Simulation summary

BiNi6Ti (#123) was studied in PBEsol, where its volume equals 12.3 Å³ per atom.
BaO7Pr2Sc2 (#139) was studied in MACE-MPA-0 (machine-learned potential), where its volume equals 14.6 Å³ per atom.
OTi6 (#162) ((11-20) biaxial strain, ε = -2.4%) was studied in PET-MAD-S 1.6 (machine-learned potential), where its volume equals 15.0 Å³ per atom. In the lab, unstrained OTi6 (P-31m) shows a volume of 15.43 Å³/atom (diffraction).
Within PBEsol, ordered Hf0.5Zr0.5C (#194) is found to have a volume of 12.5 Å³ per atom.
ordered CuBTe0.25S0.25Se1.5 (#1) was studied in BEEF-vdW, where its volume equals 17.8 Å³ per atom.
Within PBEsol, MnO4Ti (#14) ((001) biaxial strain, ε = +2%) is found to have a volume of 10.0 Å³ per atom.
Within r2SCAN, SnZr2 (#139) is found to have a volume of 22.8 Å³ per atom.
TiCo2Al (P4/mmm) was studied in HSE06, where its volume equals 12.0 Å³ per atom.
zinc-blende BeS (F-43m) (+2% biaxial strain in the (001) plane) was studied in vdW-DF3-opt2, where its volume equals 14.7 Å³ per atom.
GaPt6Ta (#38) was studied in MACE-MPA-0 (machine-learned potential), where its volume equals 15.6 Å³ per atom.
Co4NNi4 (#139) (uniaxially strained by +2.4% along [001]) was studied in PBEsol, where its volume equals 10.0 Å³ per atom.
Within r2SCAN, Ge4IrRh (#123) is found to have a volume of 17.1 Å³ per atom.
AgNb3 (#223) was studied in PBEsol, where its volume equals 17.4 Å³ per atom.
Within PBEsol, SmCuO3 (Pm-3m) is found to have a volume of 10.7 Å³ per atom.
rocksalt GeS (#225) was studied in PBEsol, where its volume equals 19.0 Å³ per atom. Experiment gives GeS (Pnma) a volume of 20.48 Å³/atom (diffraction).
AlCrMn (#107) was studied in WC, where its volume equals 11.7 Å³ per atom.